Formula, Space group, Functional, Result, lab value
ordered Mg0.5Zn0.5S0.25Se0.75, R3m, optB88-vdW, CBM effective mass 0.16 m_e, -
brannerite-type ZnV2O6, C2/m, PBEsol, calculated band gap 2.13 eV, "band gap 2.09 eV (powder, diffuse reflectance)"